Computed values

At the PBE+D3(BJ) level, monoclinic Ti₄S₇Te (Pm) (+1% isotropic strain within the (001) plane) (remark: doubtful) shows a near-Fermi-level density of states (DOS, window half-width ≈ 0.4 eV) of 0.466 states/eV per atom.

According to PBEsol, A15-type V₃Ge has a mean atomic volume of 13.0 Å^3/atom. Measurements on it find a volume of 13.61 Å³/atom (diffraction).

At the GW (G₀W₀@PBE) level, HP3-silicon disulfide shows a calculated Eg of 4.01 eV.

At the PBEsol level, alpha-gallium nitride (-0.75% isotropic strain within the (0001) plane) shows a total (electronic + ionic) dielectric constant of 10.2. As measured, unstrained GaN (wurtzite, P63mc) has a static permittivity of 9.

At the PBE+D3(BJ) level, rhombohedral BiSbSe₂Te (R3m) (+1.5% (0001) biaxial strain, out-of-plane dimension fixed) shows a mean nearest-neighbour distance of 2.925 Å, a minimum distance from Sb to its nearest neighbors of 2.842 Å and a first-shell Sb bond distance (max.) of 3.161 Å.

According to PBEsol, tetragonal ZrTaC₂ (P4/mmm) has an a of 3.221 Å, a c-axis length of 4.529 Å, a mass per unit volume of 10.47 g cm⁻³ and a mean nearest-neighbour distance of 2.265 Å.

According to optB88-vdW, tetragonal Hf₂Au (I4/mmm) (+1.5% isotropic strain within the (001) plane) has a wavenumber of the lowest-lying optical phonon at the Brillouin zone centre (negative if imaginary) of 72.17 cm-1.

At the PET-MAD-S 1.6 (machine-learned potential) level, trigonal Ba₃SnNb₂O₉ (P-3m1) shows a mean atomic volume of 15.4 Å^3/atom.

At the SevenNet-0 (machine-learned potential) level, tetragonal Sr₂ZrIrO₆ (P4/mmm) shows an incompressibility of 152 GPa.

According to r2SCAN, Li2BrCl (Fd-3m) has a mean atomic volume of 18.4 Å^3/atom.

At the PBEsol level, HfVSe4 (Pc) shows a near-Fermi-level density of states (DOS, window half-width ≈ 0.4 eV) of 0.370 states/eV per atom, a near-EF spin polarization of 72.74 % and a maximum local spin moment of 1.221 μ_B.

At the PBE level, orthorhombic MoAg (Cmmm) (uniaxial strain ∥ [001]: -1%) shows a near-Fermi-level density of states (DOS, window half-width ≈ 0.2 eV) of 0.733 states/eV per atom, a strain energy per atom of 0.698 meV per atom and a σ_uniaxial (tensile > 0) of -1.245 GPa.

According to PBEsol, tetragonal ScYN₂ (P4/mmm) (using the ScInN₂ cell parameters) has an incompressibility of 249 GPa.

At the PBEsol level, orthorhombic Ag₆ZnSn (Pmm2) shows a first-shell Ag bond distance (max.) of 3.014 Å.

At the r2SCAN level, HfTiO4 (Pmc21) shows an electron effective mass of 1.62 m_e.

According to LDA, In2GaTe2Se (Immm) (at 3 GPa) has a mean atomic volume of 24.6 Å^3/atom.